Calculated properties

Calculations on Ca2KRbSb2 (space group P4mm) with DFT-PBEsol yield a volume per atom of 38.6 A^3/atom.

With r²SCAN+rVV10, we obtain for NiBa (space group P63/mmc) a volume per atom of 26.5 A^3/atom.

Calculations on Nb2CuCS2 (space group P3m1) (-1% biaxial strain in the (11-20) plane) with rev-vdW-DF2 yield a density of states N(E) averaged over approximately E_F ± 0.2 eV of 0.272 states/eV per atom.

Calculations on AlNaRb2H6 (space group Fm-3m) with DFT (r2SCAN) yield a lattice constant a of 8.274 Å, a ρ of 2.662 g cm⁻³, a mean nearest-neighbour distance of 2.068 Å and a mean nearest-neighbour (NN) distance of rubidium for a coordination number of 12 of 2.940 Å.

With revTPSS, we obtain for CsRbK4Te2H2 (space group I4/mmm) (remark: doubtful: the cell and its end members may not have kept one structure) a mixing energy relative to RbK2TeH and CsK2TeH in the P4/mmm structure of -0.236 meV per atom.

With r²SCAN+D3(BJ), we obtain for BiSBr (space group P63mc) a volume per atom of 29.9 A^3/atom. Experimentally, BiSBr (Pnma) has a volume of 26.00 Å³/atom (diffraction).

Calculations on CuLa2Sr (space group P4mm) with hybrid DFT (HSE06) (remark: doubtful: it includes the strain energy of another functional's geometry) yield an enthalpy of formation of 0.05 eV per atom.

Calculations on Sn3NbS2Se6 (space group P3m1) (cell parameters taken from NbMo3S2Se6) with DFT (LDA) yield a density of states N(E) averaged over approximately E_F ± 0.4 eV of 0.588 states/eV per atom.

Calculations on AlNi2Mo (space group P4/mmm) with MACE-MPA-0 (machine-learned potential) yield a C44 of 135.4 GPa, a ν (Hill average) of 0.314, a longitudinal sound speed in the polycrystalline material of 6.394 km s⁻¹, a transverse sound velocity v_t of the polycrystalline aggregate of 3.328 km s⁻¹ and an elastic Debye temperature θ_D of 477.6 K.

With DFT (r2SCAN), we obtain for beta-cristobalite SiO2 (space group I-42d) ([110]–[001] shear strain: +4.5%) a strain energy of 2.458 meV per atom and a shear stress τ of 1.131 GPa.

Calculations on Mg4LaZn3 (space group P4/mmm) with DFT (r2SCAN) yield a volume per atom of 22.4 A^3/atom.

Calculations on ZnHgBe2Te4 (space group P3m1) with PET-OMat-S+D3(BJ) (machine-learned potential) yield an enthalpy of formation of -0.20 eV per atom.